In the lab, ZrTiO4 (orthorhombic, Pbcn) at ambient pressure shows a density of 5.06 g/cm³. Calculations on ZrTiO4 [P-4m2] (at 5 GPa) with DFT-PBEsol yield a unit cell dimension a of 3.461 Å, a c of 5.076 Å, a calculated density of 5.546 g/cc, a mean NN distance of 1.982 Å, a shortest O–neighbor distance in the first coordination shell of 1.953 Å and a largest O–ligand distance in the first coordination shell of 2.012 Å.
With DFT-PBEsol, we obtain for orthorhombic InGaPSb [Pmm2] (+2% biaxial strain in the (001) plane) a unit cell dimension a of 4.270 Å, a b lattice parameter of 4.338 Å, a c of 5.909 Å, a calculated density of 5.117 g/cc, a mean NN distance of 2.539 Å and a shortest P–neighbor distance in the first coordination shell of 2.467 Å.
With DFT-r2SCAN, we obtain for CoAl3 [P4/mmm] (+0.8% biaxial strain in the (001) plane) a unit cell dimension a of 2.750 Å, a c of 7.343 Å, a calculated density of 4.183 g/cc, a mean NN distance of 2.529 Å, a shortest Al–neighbor distance in the first coordination shell of 2.456 Å and a largest Al–ligand distance in the first coordination shell of 2.999 Å.
Calculations on rhombohedral V₂MnCoAs₂ [R3m] (-4.5% biaxial strain in the (11-20) plane) with DFT-PBE yield a unit cell dimension a of 3.828 Å, a c of 18.16 Å, a calculated density of 7.599 g/cc, a mean NN distance of 2.268 Å, a shortest Mn–neighbor distance in the first coordination shell of 2.198 Å and a largest Mn–ligand distance in the first coordination shell of 2.447 Å.
With DFT-PBE, we obtain for orthorhombic TaNbAsP [Imm2] (at 2.5 GPa) a unit cell dimension a of 3.376 Å, a b lattice parameter of 3.407 Å, a c of 11.54 Å, a calculated density of 9.501 g/cc, a mean NN distance of 2.552 Å and a shortest P–neighbor distance in the first coordination shell of 2.522 Å.
Calculations on trigonal Mo₄S₇Se [P3m1] (at 4 GPa) with PBE+D3(BJ) yield a unit cell dimension a of 3.129 Å, a c of 23.40 Å, a calculated density of 5.751 g/cc, a mean NN distance of 2.397 Å, a shortest Mo–neighbor distance in the first coordination shell of 2.380 Å and a largest Mo–ligand distance in the first coordination shell of 2.503 Å.
With DFT-PBE, we obtain for orthorhombic FeMnNi [Fmm2] (-1% uniaxial strain along [100]) a unit cell dimension a of 3.461 Å, a b lattice parameter of 3.584 Å, a c of 10.66 Å, a calculated density of 8.514 g/cc, a mean NN distance of 2.462 Å and a shortest Fe–neighbor distance in the first coordination shell of 2.448 Å.
Calculations on monoclinic PbS₂O₅ [P2₁/c] (+2% biaxial strain in the (001) plane) with DFT-PBEsol yield a unit cell dimension a of 4.564 Å, a b lattice parameter of 9.446 Å, a c of 11.98 Å, a calculated density of 4.779 g/cc, a mean NN distance of 1.652 Å and a shortest Pb–neighbor distance in the first coordination shell of 2.478 Å.
As measured, Bi2Se3 (Pnma) has a = 11.83, b = 4.09, c = 11.62 Å (diffraction, on the paper's own axes). As measured, unstrained Bi2Se3 (R-3m) has a density of 7.27 g/cm³ (solid at its melting point). With PBE+D3(BJ), we obtain for orthorhombic Bi₂Se₃ [Pnma] (-2% biaxial strain in the (100) plane) a unit cell dimension a of 11.90 Å, a b lattice parameter of 4.038 Å, a c of 11.20 Å, a calculated density of 8.081 g/cc, a mean NN distance of 2.817 Å and a shortest Bi–neighbor distance in the first coordination shell of 2.785 Å.
Calculations on orthorhombic HfZrO₄ [Pmmn] (+1% biaxial strain in the (001) plane) with DFT-PBEsol yield a unit cell dimension a of 3.605 Å, a b lattice parameter of 3.605 Å, a c of 10.27 Å, a calculated density of 8.307 g/cc, a mean NN distance of 2.076 Å and a shortest Zr–neighbor distance in the first coordination shell of 2.081 Å.
Calculations on trigonal In₂Ga₂Se₃Te [P3m1] with PBE+D3(BJ) yield a unit cell dimension a of 3.969 Å, a c of 16.49 Å, a calculated density of 5.415 g/cc, a mean NN distance of 2.605 Å, a shortest Se–neighbor distance in the first coordination shell of 2.539 Å and a largest Se–ligand distance in the first coordination shell of 2.649 Å.
With DFT-PBE, we obtain for orthorhombic WGe₂SiO₈ [Immm] (+2.4% biaxial strain in the (001) plane) a unit cell dimension a of 6.110 Å, a b lattice parameter of 6.428 Å, a c of 6.321 Å, a calculated density of 6.490 g/cc, a mean NN distance of 1.895 Å and a shortest O–neighbor distance in the first coordination shell of 1.846 Å.
Measurements on SrSi6N8 (Imm2) find a = 7.855, b = 9.26, c = 4.801 Å (single crystal, single-crystal X-ray diffraction, on the paper's own axes). Calculations on orthorhombic SrSi₆N₈ [Imm2] (-3% uniaxial strain along [001]) with DFT-r2SCAN yield a unit cell dimension a of 7.925 Å, a b lattice parameter of 9.335 Å, a c of 4.668 Å, a calculated density of 3.541 g/cc, a mean NN distance of 1.768 Å and a shortest Si–neighbor distance in the first coordination shell of 1.674 Å.
Calculations on orthorhombic KNiZrF₇ [Cmcm] with PBE+U yield a unit cell dimension a of 6.554 Å, a b lattice parameter of 11.13 Å and a c of 8.062 Å.
Calculations on hexagonal Na₂CuSbO₄ [P-6m2] with DFT-PBE yield a unit cell dimension a of 3.618 Å, a c of 10.12 Å, a calculated density of 4.273 g/cc and a mean NN distance of 2.078 Å.
With PBE+D3(BJ), we obtain for monoclinic ZrSnS₂Se₂ [Pm] (+2.4% biaxial strain in the (100) plane) a unit cell dimension a of 5.744 Å, a b lattice parameter of 3.767 Å, a c of 6.731 Å, a calculated density of 4.927 g/cc, a mean NN distance of 2.599 Å and a shortest Se–neighbor distance in the first coordination shell of 2.680 Å.
With DFT-PBEsol, we obtain for InAlAsSb [Pmm2] a unit cell dimension a of 4.300 Å, a b lattice parameter of 4.342 Å, a c of 6.106 Å, a calculated density of 4.930 g/cc and a mean NN distance of 2.584 Å.
Calculations on orthorhombic HfZrNi₂Al₂ [Amm2] (+2% biaxial strain in the (001) plane) with DFT-PBEsol yield a unit cell dimension a of 6.998 Å, a b lattice parameter of 12.06 Å, a c of 6.706 Å, a calculated density of 7.762 g/cc, a mean NN distance of 2.546 Å and a shortest Zr–neighbor distance in the first coordination shell of 2.682 Å.
With DFT-r2SCAN, we obtain for orthorhombic ZrSi₂O₆ [C222] (+1.2% biaxial strain in the (001) plane) a unit cell dimension a of 5.227 Å, a b lattice parameter of 10.03 Å, a c of 5.904 Å, a calculated density of 2.610 g/cc, a mean NN distance of 1.656 Å and a shortest Zr–neighbor distance in the first coordination shell of 1.956 Å.
With rVV10, we obtain for rhombohedral Ge₂C₃ [R3m] (at 8 GPa) a unit cell dimension a of 2.869 Å, a c of 45.63 Å, a calculated density of 5.551 g/cc, a mean NN distance of 1.786 Å, a shortest Ge–neighbor distance in the first coordination shell of 1.854 Å and a largest Ge–ligand distance in the first coordination shell of 2.512 Å.
Experiment gives CaMg2Sb2 (P-3m1) a = 4.66, c = 7.58 Å (Al2CaSi2 type, X-ray diffraction) and a density of 3.95 g/cm³ (Al2CaSi2 type, direct density measurement). With DFT-PBE, we obtain for trigonal CaMg₂Sb₂ [P-3m1] a unit cell dimension a of 4.689 Å, a c of 7.583 Å, a calculated density of 3.821 g/cc, a mean NN distance of 2.951 Å, a shortest Ca–neighbor distance in the first coordination shell of 3.279 Å and a largest Ca–ligand distance in the first coordination shell of 3.279 Å.
Calculations on Co3NiSi8 [C2/m] (+1% uniaxial strain along [100]) with DFT-PBE yield a unit cell dimension a of 12.73 Å, a b lattice parameter of 3.790 Å, a c of 6.547 Å, a calculated density of 4.917 g/cc, a mean NN distance of 2.318 Å and a shortest Si–neighbor distance in the first coordination shell of 2.309 Å.
With DFT-PBE, we obtain for rhombohedral Pb₂SSe [R-3m] (+1.5% biaxial strain in the (0001) plane) a unit cell dimension a of 4.387 Å, a c of 20.86 Å, a calculated density of 7.531 g/cc, a mean NN distance of 3.053 Å, a shortest Se–neighbor distance in the first coordination shell of 3.110 Å and a largest Se–ligand distance in the first coordination shell of 3.110 Å.
With PBE+D3(BJ), we obtain for monoclinic SeS₂ [C2] (-2% biaxial strain in the (010) plane) a unit cell dimension a of 6.991 Å, a b lattice parameter of 4.396 Å, a c of 9.125 Å, a calculated density of 3.390 g/cc, a mean NN distance of 2.139 Å and a shortest Se–neighbor distance in the first coordination shell of 2.264 Å.